DFT results

rock-salt InP (space group Fm-3m, cubic) | revTPSS | density of states within about 0.2 eV of the Fermi level 0.517 states/eV per atom | mean Fermi velocity 7.157 10⁵ m/s | energy relative to the wurtzite structure 142.7 meV/atom
Lu₂Si₂O₇ (space group Fd-3m, cubic) | DFT (PBEsol) | volume 9.8 Å³ per atom [experimental value: Lu2Si2O7 (C2/m): volume 12.51 Å³/atom (293 K, diffraction)]
CsSnBrCl2 (space group P4/mmm) | PET-MAD-S 1.6 (machine-learned potential) | energy of formation -1.59 eV per atom
AgZn3 (space group P-6m2), +3.6% biaxial strain in the (0001) plane, other dimensions held | optB88-vdW (remark: doubtful) | density of states within about 0.2 eV of the Fermi level 0.253 states/eV per atom | mean Fermi velocity 11.19 10⁵ m/s | energy relative to the unstrained cell 18.16 meV/atom
AuInHf₂O₆ (space group P4/mmm, tetragonal) | LDA+U (remark: doubtful) | density of states within about 0.2 eV of the Fermi level 0.264 states/eV per atom
Hg₂MgSTe₂ (space group Imm2, orthorhombic), +1% strain applied along the [100] axis | MACE-MPA-0 (machine-learned potential) | lowest optical phonon at the zone centre (negative if imaginary) 18.02 cm⁻¹
Rb₃CuO₂ (space group R-3c, rhombohedral), [0001]–[11-20] shear strain: +2.25% | DFT (PBE) | energy relative to the unstrained cell 0.359 meV/atom
wurtzite BP | DFT (LDA) | elastic constant C33 478.8 GPa | elastic constant C44 137.2 GPa
NdPd₂Si₂ (space group I4/mmm, tetragonal) | DFT (PBEsol) | volume 17.2 Å³ per atom
CaEu₂Al₃Ge₃ (space group P6₃/mmc, hexagonal) | PBE+U | lattice constant a 4.290 Å | lattice constant c 27.23 Å
greenockite (CdS), at 3 gigapascals | HSE06@PBE | calculated band gap 2.13 eV [experimental value: CdS (P63mc) at ambient pressure: band gap 2.41 eV]
Na₂HgO₂ (space group I4/mmm, tetragonal), (001) biaxial strain, ε = +1.6% | WC | mean electron mass 0.55 electron masses
GeSb₂P₂I₂ (space group R3m, rhombohedral) | PET-MAD-S 1.6 (machine-learned potential) (remark: without LO-TO splitting) | top optical phonon 313 cm⁻¹
rhombohedral Sb (space group R-3m, rhombohedral), (0001) biaxial strain, ε = +2% | DFT (PBE) | volume 32.4 Å³ per atom [experimental value: unstrained Sb (R-3m): volume 29.96 Å³/atom (4 K, diffraction)]
TiHfCN (space group R3m, rhombohedral) | DFT (r2SCAN) | density 9.562 g/cm³ | mean distance to the nearest neighbour 2.202 Å | lattice constant a 3.145 Å | lattice constant c 15.35 Å | mean distance from the Hf site to its 6 nearest neighbours 2.249 Å
Cs₂LiSbBr₆ (space group Amm2, orthorhombic), [001]–[100] shear strain: +0.75% | DFT (PBE) | calculated band gap 0.58 eV
Ga₄SbP₃As₂ (space group Cm, monoclinic) | GFN1-xTB (tight binding) | volume 23.8 Å³ per atom
Bi₂Sb₂P₃Cl₃ (space group Cm, monoclinic) | DFT (r2SCAN) | density of states within about 0.2 eV of the Fermi level 0.264 states/eV per atom
rock-salt VC (space group Fm-3m), at 12 GPa | DFT (PBE) | density of states within about 0.2 eV of the Fermi level 0.536 states/eV per atom | mean Fermi velocity 4.860 10⁵ m/s
Ti₂NbS₂Se₄ (space group P3m1, trigonal), at the lattice parameters of Ti₂VS₂Se₄ | rev-vdW-DF2 | density of states within about 0.2 eV of the Fermi level 0.424 states/eV per atom
VFeO₃ (space group R3, rhombohedral) | DFT (PBEsol) | net moment 0.00 μB per atom [experimental value: VFeO3 (phase not stated): saturation moment per atom 0.03 μB (4.2 K, at 11 kG, weak net moment, vibrating coil magnetometer)]
YPaO₄ (space group I4₁/amd, tetragonal), (001)-plane biaxial strain: +4.5%, cell clamped out of plane | r²SCAN+D3(BJ) | hole mass (harmonic mean over directions) 1.132 m_e | energy relative to the unstrained cell 75.14 meV/atom | mean in-plane stress, positive in tension 19.03 GPa
Sn₂GeSi (space group I2₁2₁2₁, orthorhombic) | DFT (PBEsol) | lattice constant a 6.037 Å | lattice constant b 6.042 Å | lattice constant c 12.05 Å | density 5.111 g/cm³ | mean distance to the nearest neighbour 2.535 Å
GeSn₃O₄, two-dimensional crystal | DFT (PBEsol) | ionization potential 5.30 eV
Ba₂SrTi₃O₉ (space group Cmmm, orthorhombic), -2.4% strain applied along the [010] axis | DFT (PBE) | mean electron mass 0.59 electron masses
TaNbO₅ (space group I4mm, tetragonal) | DFT (PBEsol) | energy of formation -2.66 eV per atom
HfSi₃C₂Ge₂ (space group Amm2, orthorhombic) | DFT (PBE) (remark: doubtful: it includes the strain energy of another functional's geometry) | energy of formation 0.17 eV per atom
SnPbSSe, sheet, +1.5% biaxial strain in its plane | HSE06@PBE | calculated band gap 1.22 eV
HfZrTi2O8 (space group C222), +1.6% uniaxial strain along [001] | DFT (PBEsol) | lattice constant a 5.448 Å | lattice constant b 10.03 Å | lattice constant c 5.580 Å | density 5.376 g/cm³ | mean distance to the nearest neighbour 1.980 Å | shortest distance from Zr to its first shell of neighbours 2.032 Å
ThCr2Si2-type BaRu₂As₂, (001) biaxial strain, ε = -2.25% | DFT (PBE) | strain normal to the (001) plane 3.063 %
RbLuSe₂ (space group R-3m, rhombohedral) | SevenNet-0+D3(BJ) (machine-learned potential) | lowest optical phonon at the zone centre (negative if imaginary) 65.68 cm⁻¹
CoAl (space group Cm, monoclinic) | DFT (PBEsol) | volume 11.8 Å³ per atom